First-principles data

BiNb2Pd9 [P4/mmm], substitutional tungsten on the niobium site (W_Nb), sublattice concentration 1/4
functional: r2SCAN-L
remark: doubtful: it includes the strain energy of another functional's geometry
substitutional energy: 1.93 eV

FeHf3Mn2 [P4/mmm]
functional: SevenNet-l3i5 (machine-learned potential)
formation enthalpy: -0.24 eV/atom

Sc6BiSe3 [P21/m], (010) surface, 7.7 Å film
functional: DFT (r2SCAN)
D(E) averaged from about 0.2 eV below to about 0.2 eV above EF: 0.978 states/eV per atom

InGa5N3As3 [P3m1], Si substituting for N (site 1 of 3), 1 in 12
functional: hybrid DFT (HSE06)
substitutional energy: 1.26 eV

Ca2LaInSe2S2 [P2/m]
functional: SCAN
mean atomic volume: 27.0 Å³/atom

AuCu2In4PdSn8 [C2/m]
functional: PET-OMat-S (machine-learned potential)
K0: 48 GPa

Al3Ir [P63/mmc], substitutional cobalt on the iridium site (Co_Ir), x_Co = 25%
functional: DFT (PBEsol)
D(E) averaged from about 0.4 eV below to about 0.4 eV above EF: 0.241 states/eV per atom

Sn2PtS6 [R-3], sheet, 1 layer
functional: evGW0@r2SCAN
calculated Eg (direct): 4.182 eV

Al2In4Sr3 (010) [C2/m], 4.9-Å-thick slab
functional: r2SCAN+D3(BJ)-ATM
calculated band gap Eg: 0.00 eV

CrGeTa (10-10) [P-62m], 5.8-Å-thick slab
functional: DFT (PBEsol)
D(E) averaged from about 0.2 eV below to about 0.2 eV above EF: 0.706 states/eV per atom
spin polarization around the Fermi energy: -17.03 %
maximum atom-resolved spin moment: 1.978 μB

Ga5Mg [C2/m]
functional: HISS
D(E) averaged from about 0.4 eV below to about 0.4 eV above EF: 0.314 states/eV per atom

Cr4TaTi [F-43m], neutral antisite titanium on the chromium sublattice (Ti_Cr), 24 atoms per supercell, pure elements as reference
functional: DFT (r2SCAN)
defect formation enthalpy ΔHf: 0.14 eV

CsNO3Os (010) [Pnma], 7.3-Å-thick slab
functional: HISS+SOC
calculated band gap Eg: 5.09 eV

Ni3Se4Te2 (010) [C2/m], 3.7-Å-thick slab
functional: DFT (PBEsol)
D(E) averaged from about 0.2 eV below to about 0.2 eV above EF: 0.778 states/eV per atom

CuHf4Pd [P4/mmm], neutral antisite palladium on the copper sublattice (Pd_Cu), 54 atoms per supercell, pure elements as reference
functional: r2SCAN+SOC
remark: doubtful: it includes the strain energy of another functional's geometry
defect formation enthalpy ΔHf: -1.07 eV

ordered HfS1.6Se0.4 [P3m1]
functional: DD-r2SCANH
calculated largest gap near EF: 1.567 eV
calculated highest occupied to lowest unoccupied eigenvalue gap: 1.567 eV
experimental value: HfS1.6Se0.4 (alloy, P-3m1): band gap = 1.73 eV (300 K, optical absorption edge)

CuHfZn [P-62m]
functional: DFT (PBEsol)
remark: without LO-TO splitting
ω_max(Γ): 228 cm^-1

MnSbTi [P4/nmm]
functional: hybrid DFT (HSE06)
remark: doubtful: it includes the strain energy of another functional's geometry
formation enthalpy: 0.18 eV/atom

ordered W0.75Mo0.25S1.75Te0.25 [P3m1], substitutional selenium on the tellurium site (Se_Te), sublattice concentration 1/4
functional: r2SCAN+rVV10
substitutional energy: -1.27 eV

BaCdOS [P63mc]
functional: DFT (PBEsol)
K0: 57 GPa

ClCuIn2Se3 [P1], neutral indium vacancy (V_In) (site 2 of 2), 35 atoms per supercell, pure elements as reference
functional: hybrid DFT (HSE06)
remark: doubtful: it includes the strain energy of another functional's geometry
defect formation enthalpy ΔHf: 2.75 eV

ordered CdS0.5Se0.5 (11-20) [P3m1], 4.2-Å-thick slab
functional: DFT (LDA)
valence band maximum below the vacuum level: 6.20 eV

TiTa2 [I4/mmm], (110) surface, 11.6 Å film
functional: DFT (PBEsol)
workfunction: 4.76 eV

MnNb5 [P4/mmm]
functional: hybrid DFT (HSE06)
remark: doubtful: it includes the strain energy of another functional's geometry
formation enthalpy: 0.24 eV/atom

W2IrRh5 [Amm2]
functional: DFT (r2SCAN)
mean atomic volume: 14.1 Å³/atom

Y2Ni4Ga3Si [P-4m2], neutral Ga-on-Ni antisite (site 1 of 3), 30-atom cell
functional: DFT (r2SCAN)
mean radial shift ⟨Δr⟩ of the defect's first neighbours (negative if inward): 0.109 Å
maximum change in position of a host atom: 0.120 Å

Sr2Zn3O5 [Immm]
functional: DFT (LDA)
remark: doubtful: it includes the strain energy of another functional's geometry
formation enthalpy: -2.32 eV/atom

CGe8Sn [Cm], substitutional aluminum on the germanium site (Al_Ge) (site 4 of 8), sublattice concentration 1/24
functional: WC
D(E) averaged from about 0.4 eV below to about 0.4 eV above EF: 0.138 states/eV per atom

AlIrRhW [I4/mmm]
functional: hybrid DFT (HSE06)
D(E) averaged from about 0.4 eV below to about 0.4 eV above EF: 0.193 states/eV per atom
isotropic shear modulus μ (Hill approximation): 175.5 GPa
Hill Young's modulus EH: 438.9 GPa
highest Γ-point phonon frequency of the simulation cell: 382.7 cm^-1
energy relative to the composition-weighted average of WRh2Al and WIr2Al in their P4/mmm forms: -8.549 meV/atom
νH: 0.250

Al3Co5 [Cmmm]
functional: DFT (PBEsol)
net spin moment: 0.46 μB/atom

Hf4CN [I41md], B substituting for N, 1 in 6
functional: DFT (r2SCAN)
substitutional energy: 3.07 eV

Ca2GePt2 (100) [Fdd2], 9.7-Å-thick slab
functional: hybrid DFT (HSE06)
workfunction: 3.48 eV